Computed values

When Zn2P2O7 (C2/c) is measured, the formation enthalpy is -600 kcal/mol (single crystal, 298.15 K).
Task: estimate the vdW-DF2 result for β-Zn2P2O7.
Answer: ΔH_f -2.08 eV atom⁻¹

Task: estimate the PBE result for a 2D sheet of ZnCdCl4.
Answer: mean 2D Young's modulus 27.47 N/m

Task: estimate the PBEsol result for Zr2HfO6 [No. 164].
Answer: calculated minimum direct energy gap 3.691 eV

Q: What does PBEsol give for TiLi2Al [Fm-3m]?
A: The average DOS within approximately ±0.2 eV of the Fermi level is 0.575 states/eV per atom, the ⟨v_F⟩ is 3.366 10⁵ m/s, the Voigt–Reuss–Hill shear modulus is 49.50 GPa, the aggregate Young's modulus Y (VRH) is 117.3 GPa, the elastic tensor component C11 is 96.01 GPa and the elastic tensor component C12 is 45.02 GPa.

Task: estimate the r2SCAN result for Hf3C2 [P63/mmc].
Answer: theoretical density 12.32 g/cm3, average nearest-neighbor distance ⟨d_NN⟩ 2.236 angstrom, lattice constant a 3.267 angstrom, lattice constant c 16.31 angstrom and average distance from the Hf site to its first coordination shell 2.275 angstrom

Q: What does LDA give for TiN (ε_[110] = -1%, uniaxial)?
A: The average DOS within approximately ±0.2 eV of the Fermi level is 0.403 states/eV per atom and the ⟨v_F⟩ is 7.263 10⁵ m/s.

Q: What does HSE06@PBE give for Cd3ZnSSe3 [Cm] (+3% biaxial strain in the (001) plane)?
A: The calculated energy gap is 1.38 eV.

Task: estimate the r2SCAN+D3(BJ) result for InSb3Te6 [No. 8] (+1.8% shear, axes [001] and [010]).
Answer: average nearest-neighbor distance ⟨d_NN⟩ 2.975 angstrom, shortest Sb–neighbor distance in the first coordination shell 2.913 angstrom and distance from antimony to the furthest atom in its first coordination sphere 3.220 angstrom

Task: estimate the PBE result for Sn3TeSe3S2 [R3] (remark: doubtful: it includes the strain energy of another functional's geometry).
Answer: ΔH_f -0.30 eV atom⁻¹

Q: What does rigid-ion Morse (force field) give for AlScO3 [No. 155] (ε_[0001] = -2%, uniaxial)?
A: The strain energy is 3.682 meV/atom and the uniaxial stress σ (positive in tension) is -5.783 GPa.

When CdS (F-43m) is measured, the highest zone-centre phonon is 246 cm⁻¹ (film, 4.1 nm, 100 K, in situ resonant Raman).
Task: estimate the PBEsol result for zinc-blende CdS [F-43m] (+1.5% biaxial strain in the (110) plane, other dimensions held) (remark: without LO-TO splitting).
Answer: highest Γ-point phonon frequency 223 cm^-1

Task: estimate the PET-MAD-S 1.6+D3(BJ) (machine-learned potential) result for In2PAs [No. 115] (under biaxial strain of +2.4% in the (001) plane).
Answer: volume per atom 27.1 Å³ per atom

Q: What does PBE give for InBNP [P3m1] (remark: doubtful)?
A: The elastic tensor component C44 is 47.91 GPa, the Voigt-Reuss-Hill Poisson ratio ν_VRH is 0.256, the longitudinal sound velocity v_l (polycrystalline) is 6.659 km s⁻¹, the v_t (polycrystal) is 3.812 km s⁻¹ and the θ_D^el is 521.7 K.

Task: estimate the HSE06 result for CuAu-ordered GaAlAs2 (+3% (110) biaxial strain, out-of-plane dimension fixed).
Answer: calculated energy gap 1.17 eV

In the lab, unstrained SiO2 (P3221) shows a volume of 12.56 Å³/atom (diffraction).
Q: What does Vashishta (force field) give for α-quartz SiO2 [No. 154] (ε_[11-20] = -1%, uniaxial)?
A: The volume per atom is 12.5 Å³ per atom.

Task: estimate the PET-OMAD-S (machine-learned potential) result for Zr2Ba3S4Te3 [No. 107].
Answer: elastic tensor component C44 15.89 GPa, Voigt-Reuss-Hill Poisson ratio ν_VRH 0.308, longitudinal sound velocity v_l (polycrystalline) 3.478 km s⁻¹, v_t (polycrystal) 1.830 km s⁻¹ and θ_D^el 194.4 K

Q: What does PBEsol give for AlCNi3 [No. 221]?
A: The average DOS within approximately ±0.2 eV of the Fermi level is 0.405 states/eV per atom.

Task: estimate the MACE-MPA-0 (machine-learned potential) result for AuCoB2 [No. 38].
Answer: ΔH_f 0.27 eV atom⁻¹

Task: estimate the HSE06@PBE result for Pb6HgZnSe8 [P2/m].
Answer: calculated energy gap 1.24 eV

Q: What does r2SCAN give for NiCoRu2 [No. 10] (constrained to the Fe2CoNi lattice)?
A: The average DOS within approximately ±0.2 eV of the Fermi level is 0.939 states/eV per atom, the ⟨v_F⟩ is 4.518 10⁵ m/s, the spin polarization near E_F is -6.78 % and the largest atomic spin magnetic moment is 1.379 μ_B.

Q: What does PBEsol give for AlGaNSb [No. 160]?
A: The average DOS within approximately ±0.2 eV of the Fermi level is 0.418 states/eV per atom and the ⟨v_F⟩ is 5.515 10⁵ m/s.

Task: estimate the PBEsol result for Ba2AlTaO6 [P4/mmm].
Answer: lattice constant a 3.997 angstrom, lattice constant c 7.997 angstrom, theoretical density 7.519 g/cm3, average nearest-neighbor distance ⟨d_NN⟩ 2.130 angstrom, shortest Ta–neighbor distance in the first coordination shell 1.972 angstrom and distance from tantalum to the furthest atom in its first coordination sphere 1.999 angstrom

Task: estimate the PBE+U result for V2TlAgO6 [No. 15].
Answer: magnetic moment per atom 0.00 μB/atom

Task: estimate the PBEsol result for BiCo2CuO4 [No. 12].
Answer: compression modulus 162 GPa